Computed values

According to r2SCAN+rVV10, Sn3HfSSe7 [Cm, no. 8] has a ⟨d⟩ from the Hf site to its 6 NNs of 2.653 Å.
According to PBEsol, Li3SbS3 [R-3] (remark: doubtful) has an effective mass of electrons of 0.76 m₀.
At the MACE-MPA-0+D3(BJ) (machine-learned potential) level, selenious anhydride [Pmc21, no. 26] (-1.5% (100) biaxial strain) shows a volume per atom of 14.4 Å^3/atom. Experiment gives unstrained SeO2 (P42/mbc) a volume of 14.75 Å³/atom (286 K, diffraction).
According to r2SCAN, Co4CuIn3 [P4/mmm] has a C13 of 100.3 GPa, a C33 of 175.6 GPa, a C44 of 76.91 GPa, a largest local magnetic moment (spin contribution) of 1.772 Bohr magnetons, a VRH Poisson's ratio of 0.306 and a polycrystalline longitudinal sound velocity of 4.630 km s⁻¹.
According to HSE06, Cu2ZnSnO4 [P-1, no. 2] (P-1 atomic arrangement) has a volume per atom of 12.6 Å^3/atom.
According to SevenNet-l3i5 (machine-learned potential), TiW2Mn [P4/nmm, no. 129] has a bulk modulus K of 216 GPa.
According to PET-MAD-S 1.6 (machine-learned potential), Ta4AuC2As [P-6m2] has a lowest ω_opt(Γ) (< 0 if imaginary) of 60.31 cm-1.
At the TPSS level, Ge2TiSiO8 [Pmmm] shows a reciprocal of the direction-averaged inverse hole effective mass of 1.512 m₀.
According to GAM, Nb2Pd4InGa [Pmmm, no. 47] has a volume per atom of 16.7 Å^3/atom.
At the r2SCAN level, Mn7Pd9 [I4/mmm, no. 139] (at 6 GPa) (remark: not the ground state) shows an a of 8.257 Å, a cell parameter along the c axis of 6.802 Å, a mass density of 9.613 g/cm³, an average nearest-neighbour interatomic distance of 2.624 Å, a shortest Pd–neighbor distance in the first coordination shell of 2.596 Å and a longest Pd–X distance (X = first-shell neighbor) of 3.182 Å.
According to PBEsol, YGaAl2N4 [C2/m, no. 12] (using the InGaAl2N4 cell parameters) has a reciprocal of the direction-averaged inverse hole effective mass of 0.514 m₀.
According to r2SCAN, Hg2CdTe3 [I4/mmm, no. 139] has a ΔHf of -0.17 eV per atom.